First-principles data

In the lab, unstrained BaTiO3 (P4mm) shows a shear modulus of 37 GPa (298 K). In the lab, unstrained BaTiO3 (cubic, Pm-3m) shows a Young's modulus of 120 GPa (ceramic, above Tc), a C11 of 214 GPa, a C12 of 140 GPa and a C44 of 108 GPa (single crystal, paraelectric phase). When BaTiO3 in Pm-3m (cell parameters taken from SrTiO3) is calculated with DFT-PBEsol, the Hill shear modulus is 142.1 GPa, the VRH Young's modulus is 355.9 GPa, the elastic constant C11 is 423.9 GPa, the elastic constant C12 is 147.5 GPa and the elastic constant C44 is 144.7 GPa.

In experiments on AlAs (F-43m), the shear modulus is 42.4 GPa and the Young's modulus is 116 GPa. When wurtzite AlAs in P63mc is calculated with PET-OMAD-S (machine-learned potential), the Hill shear modulus is 35.31 GPa, the VRH Young's modulus is 90.73 GPa, the elastic constant C11 is 121.8 GPa, the elastic constant C12 is 52.90 GPa, the elastic constant C13 is 35.53 GPa and the elastic constant C33 is 141.2 GPa.

When VTiCN in P4/mmm is calculated with SevenNet-0 (machine-learned potential), the Hill shear modulus is 97.93 GPa, the VRH Young's modulus is 262.2 GPa, the elastic constant C11 is 366.4 GPa, the elastic constant C12 is 224.0 GPa, the elastic constant C13 is 185.9 GPa and the elastic constant C33 is 538.2 GPa.

We ran DFT-PBEsol on CdZnGa4O8 in F-43m and found that its Hill shear modulus is 64.46 GPa, its VRH Young's modulus is 172.6 GPa, its elastic constant C11 is 229.7 GPa, its elastic constant C12 is 152.2 GPa and its elastic constant C44 is 90.60 GPa.

In experiments on Sn3N4 (γ, spinel, Fd-3m), the shear modulus is 64 GPa (nanoindentation). We ran DFT (LDA) on beta-Sn3N4 and found that its Hill shear modulus is 43.89 GPa, its VRH Young's modulus is 118.3 GPa, its elastic constant C11 is 178.6 GPa, its elastic constant C12 is 119.9 GPa and its elastic constant C13 is 71.43 GPa.

When ScTaO4 in Pbcn is calculated with MACE-MPA-0 (machine-learned potential), the Hill shear modulus is 104.0 GPa, the VRH Young's modulus is 264.5 GPa, the ν_VRH is 0.272, the longitudinal wave velocity of the polycrystalline aggregate is 6.993 km/s, the polycrystalline shear wave velocity is 3.912 km/s and the Θ_D (elastic) is 569.3 K.

When Ga3Al2Sb4As in R3m is calculated with PET-OMAD-S (machine-learned potential), the Hill shear modulus is 27.98 GPa, the VRH Young's modulus is 71.04 GPa, the elastic constant C11 is 92.81 GPa, the elastic constant C12 is 32.03 GPa, the elastic constant C13 is 27.54 GPa and the elastic constant C33 is 102.7 GPa.

When SrZnO2 in P4/mmm is calculated with MACE-MPA-0 (machine-learned potential), the Hill shear modulus is 58.07 GPa, the VRH Young's modulus is 147.6 GPa, the elastic constant C11 is 180.5 GPa, the elastic constant C12 is 72.65 GPa, the elastic constant C13 is 63.30 GPa and the elastic constant C33 is 206.0 GPa.

When CuPt-ordered AlGaAs2 in R3m is calculated with DFT-PBE, the Hill shear modulus is 40.25 GPa, the VRH Young's modulus is 99.91 GPa, the ν_VRH is 0.241, the Vickers hardness predicted by an empirical model is 6.078 GPa and the longitudinal wave velocity of the polycrystalline aggregate is 5.221 km/s.

When HfNbWC3 in P3m1 is calculated with MACE-MPA-0 (machine-learned potential), the Hill shear modulus is 171.6 GPa, the VRH Young's modulus is 439.4 GPa, the elastic constant C11 is 547.5 GPa, the elastic constant C12 is 200.8 GPa, the elastic constant C13 is 246.2 GPa and the elastic constant C33 is 521.6 GPa.

We ran PET-MAD-S 1.6 (machine-learned potential) on Cu3PAs in Cmme and found that its Hill shear modulus is 27.91 GPa and its VRH Young's modulus is 76.63 GPa.

We ran SevenNet-0 (machine-learned potential) on HfSiC2 in P63mc and found that its Hill shear modulus is 67.89 GPa, its VRH Young's modulus is 182.0 GPa, its elastic constant C11 is 314.5 GPa, its elastic constant C12 is 150.3 GPa, its elastic constant C13 is 117.8 GPa and its elastic constant C33 is 315.5 GPa.

We ran SevenNet-l3i5 (machine-learned potential) on Ni2Pd in P-6m2 and found that its Hill shear modulus is 60.76 GPa, its VRH Young's modulus is 165.1 GPa, its elastic constant C11 is 268.6 GPa, its elastic constant C12 is 164.1 GPa, its elastic constant C13 is 136.8 GPa and its elastic constant C33 is 343.1 GPa.

We ran PET-OMat-S (machine-learned potential) on SnSiC2 in P63mc and found that its Hill shear modulus is 113.7 GPa, its VRH Young's modulus is 274.6 GPa, its elastic constant C11 is 318.9 GPa, its elastic constant C12 is 86.11 GPa, its elastic constant C13 is 52.59 GPa and its elastic constant C33 is 391.4 GPa.

We ran RPBE on zinc-blende SnC and found that its Hill shear modulus is 80.15 GPa, its VRH Young's modulus is 193.1 GPa, its elastic constant C11 is 180.4 GPa, its elastic constant C12 is 73.30 GPa and its elastic constant C44 is 105.0 GPa.

When Nb3WO8 in Immm is calculated with PET-OMat-S (machine-learned potential), the Hill shear modulus is 89.26 GPa, the VRH Young's modulus is 235.8 GPa, the ν_VRH is 0.321, the longitudinal wave velocity of the polycrystalline aggregate is 7.155 km/s, the polycrystalline shear wave velocity is 3.674 km/s and the Θ_D (elastic) is 529.9 K.

In experiments on Cu (Fm-3m), the shear modulus is 46 GPa (298 K, annealed), the Young's modulus is 124 GPa (wire), the C11 is 168.4 GPa (single crystal, 300 K), the C12 is 121 GPa (fcc, single crystal) and the C44 is 75.4 GPa (single crystal, 298 K, adiabatic). We ran EAM (force field) on Cu and found that its Hill shear modulus is 47.98 GPa, its VRH Young's modulus is 129.0 GPa, its elastic constant C11 is 170.1 GPa, its elastic constant C12 is 121.8 GPa and its elastic constant C44 is 75.83 GPa.

We ran rigid-ion Morse (force field) on CaZn3O4 in Amm2 and found that its Hill shear modulus is 17.53 GPa, its VRH Young's modulus is 49.94 GPa, its ν_VRH is 0.424, its longitudinal wave velocity of the polycrystalline aggregate is 5.424 km/s, its polycrystalline shear wave velocity is 1.967 km/s and its Θ_D (elastic) is 277.6 K.

We ran DFT (r2SCAN) on InGaAlSb3 in P3m1 and found that its Hill shear modulus is 29.02 GPa, its VRH Young's modulus is 73.22 GPa, its elastic constant C11 is 94.34 GPa, its elastic constant C12 is 31.79 GPa and its elastic constant C13 is 26.37 GPa.

We ran DFT-PBEsol on HfZr3O8 in C222 and found that its Hill shear modulus is 40.65 GPa, its VRH Young's modulus is 113.7 GPa, its ν_VRH is 0.399, its longitudinal wave velocity of the polycrystalline aggregate is 6.507 km/s and its polycrystalline shear wave velocity is 2.672 km/s.

As measured, CdTe (F-43m) has a shear modulus of 14 GPa (polycrystal, 298 K) and a Young's modulus of 38.4 GPa. When wurtzite CdTe in P63mc is calculated with DFT-PBE, the Hill shear modulus is 12.99 GPa, the VRH Young's modulus is 34.69 GPa, the elastic constant C11 is 53.37 GPa, the elastic constant C12 is 28.33 GPa and the elastic constant C13 is 22.38 GPa.

When HfSSe in P3m1 is calculated with DFT (LDA), the Hill shear modulus is 28.51 GPa, the VRH Young's modulus is 68.95 GPa, the elastic constant C11 is 139.1 GPa, the elastic constant C12 is 27.40 GPa and the elastic constant C13 is 8.41 GPa.

We ran PET-MAD-S 1.6 (machine-learned potential) on SiGe in R-3m and found that its Hill shear modulus is 47.36 GPa, its VRH Young's modulus is 118.3 GPa, its elastic constant C11 is 149.1 GPa, its elastic constant C12 is 47.98 GPa, its elastic constant C13 is 39.05 GPa and its elastic constant C33 is 155.4 GPa.

When CdHg2STe2 in P3m1 is calculated with DFT (LDA), the Hill shear modulus is 14.19 GPa, the VRH Young's modulus is 38.86 GPa, the elastic constant C11 is 72.91 GPa, the elastic constant C12 is 39.06 GPa, the elastic constant C13 is 35.24 GPa and the elastic constant C33 is 81.21 GPa.